DFT results

HSE06 predicts that KTiO(OH)3 (space group R-3) has a formation energy from the elements of -1.90 eV/atom. r2SCAN+rVV10 predicts that ZnSnN2 (space group P31m) has a formation energy from the elements of -0.12 eV/atom. r2SCANh predicts that In2GeTe6 (space group C2/c) has a formation energy from the elements of -0.21 eV/atom. r2SCAN+U gives CaBi2O4 (space group C2/m) a formation energy from the elements of -1.93 eV/atom. r²SCAN predicts that CoIrGa2 (space group P4/mmm) has a formation energy from the elements of -0.30 eV/atom. r²SCAN predicts that Cu3AsSe4 (space group I-42m) has a formation energy from the elements of -0.20 eV/atom. In the lab, it shows a formation enthalpy of -146.3 kJ/mol (powder, 298 K, EMF). PBEsol gives LuTi30C31 (space group R-3) a formation energy from the elements of -0.88 eV/atom. HSE06 predicts that Na3Li8CuAl12O24 (space group P1) has a formation energy from the elements of -2.72 eV/atom. r2SCAN+rVV10 predicts that Hf2CI2 (space group P21/m) has a formation energy from the elements of -0.95 eV/atom. r²SCAN gives HfTi2TaVC5 (space group Cm) a formation energy from the elements of -0.83 eV/atom. r²SCAN predicts that LiCu3AlSbO6 (space group P312) has a formation energy from the elements of -1.66 eV/atom. BEEF-vdW gives potassium bismuthate (KBiO3) (space group Pn-3) a formation energy from the elements of -1.17 eV/atom. r2SCAN+rVV10 gives RhPt2 (space group Immm) a formation energy from the elements of -0.03 eV/atom. r²SCAN predicts that RaLaY4O8 (space group Pmn2_1) has a formation energy from the elements of -3.52 eV/atom. r2SCAN+rVV10 predicts that PdPtTe3 (space group P2_1/m) has a formation energy from the elements of -0.36 eV/atom. r2SCAN+rVV10 predicts that Ba3BiAs3 (space group P213) has a formation energy from the elements of -1.14 eV/atom. r²SCAN gives strontium peroxide (SrO2) (space group I4_1/acd) a formation energy from the elements of -2.03 eV/atom. Experiment gives SrO2 (I4/mmm) a formation enthalpy of -640 kJ/mol (298 K). r²SCAN gives Zr2Be15Al2 (space group R-3m) a formation energy from the elements of -0.20 eV/atom. r²SCAN predicts that Zn2SiO5 (space group Imm2) has a formation energy from the elements of -1.87 eV/atom. r²SCAN gives Zr3Tl2C2 (space group R-3m) a formation energy from the elements of -0.66 eV/atom. r2SCAN+rVV10 gives (SF6)(F2) (space group C2/m) a formation energy from the elements of -1.54 eV/atom. r²SCAN predicts that In5Al7N7 (space group P3m1) has a formation energy from the elements of -1.15 eV/atom. r2SCAN+U predicts that copper(II) tantalate (CuTa2O6) (space group Immm) has a formation energy from the elements of -2.65 eV/atom. r²SCAN gives PdInSb (space group Cmce) a formation energy from the elements of -0.34 eV/atom.